At the LDA+U level, CuCoP2O7 (C2) (at 16 GPa) (remark: doubtful) shows a magnetic moment of 0.36 Bohr magnetons per atom.
According to B1WC, C32H22CuN8O4S4 (P1) (at 2 GPa) has a magnetic moment of 0.01 Bohr magnetons per atom.
At the HSE06 level, CrCo3Sb4 (chromium cobalt antimonide) (P-3m1) (spins up-up-down) shows a magnetic moment of 0.11 Bohr magnetons per atom.
According to PBEsol+SOC, FeCoSi (P3m1) has a magnetic moment of 0.94 Bohr magnetons per atom.
According to r2SCAN, Co4Ga3Ge (P4/mmm) has a magnetic moment of 0.29 Bohr magnetons per atom.
According to PBEsol+SOC, MnCdAl2 intermetallic (I4/mmm) (remark: not the ground state) has a magnetic moment of 0.30 Bohr magnetons per atom.
According to PBEsol, U3ReO12 (Im-3m) (+1.5% biaxial strain in the (110) plane) has a magnetic moment of 0.05 Bohr magnetons per atom.
According to PBEsol, TaMn2AlB4 (tantalum manganese aluminum boride) (Pmmm) has a magnetic moment of 0.22 Bohr magnetons per atom.
At the PBEsol level, Mn2CuIn intermetallic (F-43m) shows a magnetic moment of 0.07 Bohr magnetons per atom.
At the PBEsol level, TiCr2AlC2 (P63/mmc) (+1.12% shear strain between [11-20] and [0001]) shows a magnetic moment of 0.23 Bohr magnetons per atom.
Measurements on MnAlGe (P4/nmm) find a net moment of 0.567 μB/atom (extrapolated to 0 K, by magnetisation measurements, on a single crystal). According to PBEsol, MnAlGe (Pmmn) (spins 90° spiral) has a magnetic moment of 0.00 Bohr magnetons per atom.
At the TM level, Zn3FeS4 (zinc iron sulfide) (I-42m) shows a magnetic moment of 0.50 Bohr magnetons per atom.